[PBEsol+SOC] Cd2SSe (P4/mmm), -0.8% uniaxial strain along [001]: wavenumber of the lowest-lying optical phonon at the Brillouin zone centre (negative if imaginary) = 36.37 cm-1
[PET-OMat-S (machine-learned potential)] rhombohedral TaSi4C5 (R3m): average volume per atom = 11.2 Å^3/atom
[DFT (PBEsol)] rocksalt NbN, cell parameters taken from HfN: Debye temperature from elastic wave velocities = 539.2 K; vs observed: unstrained NbN (Fm-3m): Debye temperature 363 K (calorimetric, heat capacity)
[DFT (PBEsol)] tetragonal CsCa2Nb3O10 (P4/mmm): conduction-band effective mass = 0.44 m0
[DFT (PBEsol)] rhombohedral ordered Sc0.5Al0.5N (R-3m), +0.5% (10-10) biaxial strain: cell parameter along the c axis = 14.75 angstrom, crystal density = 4.229 g/cm^3, average distance from each atom to its closest neighbor = 2.106 angstrom, d_min(N–first shell) = 2.078 angstrom, distance from N to its farthest first-shell neighbor = 2.197 angstrom, strain perpendicular to the (10-10) plane = -0.256 %
[DFT (PBE)] rhombohedral ordered Cd0.5Hg0.5S0.5Te0.5 (R3m) (remark: without LO-TO splitting): top zone-centre optical mode = 241 cm-1
[DFT (PBEsol)] Cd2Ta2O7 (Fd-3m), +1.5% biaxial strain in the (110) plane: strain energy = 5.166 meV per atom, ⟨σ_∥⟩ (tension positive) = 4.522 GPa
[DFT (PBE)] monoclinic B8N7P (Cm), [100] axis strained uniaxially by +1.6%: strain energy = 3.754 meV per atom, uniaxial stress (tension positive) = 11.53 GPa
[MACE-MPA-0 (machine-learned potential)] orthorhombic ordered YSc1.5AlIn0.5N4 (Pmm2): average volume per atom = 11.8 Å^3/atom
[DFT (PBE)] NiAg (R-3m): formation energy = 0.27 eV atom⁻¹
[DFT (PBEsol)] tetragonal PdNiGe (P4/nmm), +1.5% (001) biaxial strain: average volume per atom = 13.5 Å^3/atom
[DFT (PBE)] orthorhombic Pb2ScNbO6 (Pmm2): computed smallest direct gap = 2.323 eV; vs observed: Pb2ScNbO6 (alloy, Pm-3m): band gap 3.2 eV (optical absorption edge)